Calculated properties

AlIn₂ (No. 147)
functional: r2SCAN
E_form: 0.01 eV/atom

AsCoMnRh (No. 216)
functional: r2SCAN
highest magnetic moment on any atom: 3.73 Bohr magnetons
μ_0M_s: 1.31 T
Fermi-level spin polarization magnitude: 85 %
energy by which FM order is favored over the best competing order: 198 meV per magnetic atom

Co₃N₄Ti₂Y (No. 11)
functional: r2SCAN
remark: the magnetic order is undecided
total magnetic moment per atom: 0.38 Bohr magnetons per atom

Hg2Cd3Se5 (Imm2)
functional: r2SCAN+rVV10
total magnetic moment per atom: 0.00 Bohr magnetons per atom

AuGeO₅Sc (No. 51)
functional: r2SCAN
total magnetic moment per atom: 0.00 Bohr magnetons per atom

GaGeMn₄ (No. 129)
functional: r2SCAN
E_form: -0.17 eV/atom

TiV3S4 (P-3m1)
functional: r2SCAN
bulk modulus B: 97 GPa

CoInSn₂ (No. 71)
functional: r2SCAN
E_form: 0.01 eV/atom

BPdSc (No. 47)
functional: r2SCAN
mean atomic volume: 13.4 Å^3/atom

K2CuMn2(SH)S3 (Aem2), transition: Néel
functional: r2SCAN linear response
Néel temperature in the mean-field approximation (linear response): 557 K
θCW (linear response): -581 K
spin-wave bandwidth (linear response): 61 meV
magnon velocity from linear response: 27.6 km/s

Ge₂MoO₇ (No. 5)
functional: r2SCAN
mean atomic volume: 13.1 Å^3/atom

Mg₂N₈NiTi₅ (No. 12)
functional: r2SCAN
highest magnetic moment on any atom: 1.50 Bohr magnetons
μ_0M_s: 0.00 T
Fermi-level spin polarization magnitude: 0.00 %
energy by which FM order is favored over the best competing order: -4 meV per magnetic atom

antiperovskite Mn3RhN (Pm-3m)
functional: r2SCAN
E_form: -0.51 eV/atom

LiFe(SO₄)F (lithium iron fluorosulfate) (No. 2)
functional: r2SCAN+U
E_form: -2.01 eV/atom

Na2SrNi2O6 (C2/c)
functional: r2SCAN+U
highest magnetic moment on any atom: 1.95 Bohr magnetons
μ_0M_s: 0.36 T

Rh (rhodium)
functional: r2SCAN
mean atomic volume: 13.7 Å^3/atom
expt.: volume = 13.75 Å³/atom (diffraction)

Bi₂Se₅Si (No. 14)
functional: r2SCAN+rVV10
total magnetic moment per atom: 0.00 Bohr magnetons per atom

MnPRh (No. 189)
functional: r2SCAN
mean atomic volume: 13.5 Å^3/atom

F₆MnPd (No. 148)
functional: r2SCAN+U
energy gain ΔE of the lowest spin order identified, collinear or noncollinear, vs. the candidate's own order: 0.0 meV per magnetic atom
non-collinear energy gain ΔE at fixed cell and atomic positions: 0.5 meV per magnetic atom
stabilisation energy of non-collinear magnetic order with respect to the lowest-energy collinear order: 0.0 meV per magnetic atom
noncoplanar energy gain ΔE vs. the lowest collinear or coplanar spin arrangement: 0.0 meV per magnetic atom
stabilization energy of the lowest collinear or noncollinear state relative to the ferromagnet: 1 meV per magnetic atom
magnetisation with non-collinear order allowed: 0.00 T

Ga₄Li₃Pd₂ (No. 164)
functional: r2SCAN
E_form: -0.54 eV/atom

ThScZrP2ON (R3m)
functional: r2SCAN
rigidity modulus: 73 GPa
elastic modulus (E): 185 GPa

Ge₂Sc₂Te₅ (No. 11)
functional: r2SCAN+rVV10
volumetric mass density: 5.49 g/cc
formation energy ΔEcp relative to the most competing phases: 17 meV/atom
energy of cohesion: 4.04 eV/atom

Ag₂AlBO₄ (No. 14)
functional: r2SCAN
computed direct band gap: 1.20 eV

Li₄O₅Se (No. 87)
functional: diffusion Monte Carlo on cohesion (with LDA's fixed nodes)
atomisation energy per atom calculated with diffusion QMC: 3.94 eV/atom

hexagonal FeInO₃(0001) (No. 194)
functional: r2SCAN+U
remark: may be polar
E_surf: 1.52 J/m2

CoTe (cobalt(II) telluride) (No. 194)
functional: HSE06
computed bandgap energy: 0.00 eV

CaGa₂Te₆W (No. 2)
functional: r2SCAN
volumetric mass density: 5.75 g/cc
formation energy ΔEcp relative to the most competing phases: 68 meV/atom
energy of cohesion: 3.49 eV/atom
Fermi-level density of states: 0.04 per eV per atom

AsAuBa₂(3 2 1) (No. 225)
functional: r2SCAN
E_surf: 0.54 J/m2

CoNi3Si4 (Pm)
functional: r2SCAN
total magnetic moment per atom: 0.00 Bohr magnetons per atom

As₁₀Mn₁₉Pb₄ (No. 164)
functional: r2SCAN
total magnetic moment per atom: 0.00 Bohr magnetons per atom

Rb2TlBi2F10 (Pmmm), (101) surface
functional: r2SCAN
IP: 6.95 eV

MnRu2Se5 (Cmc21)
functional: r2SCAN+rVV10
total magnetic moment per atom: 0.00 Bohr magnetons per atom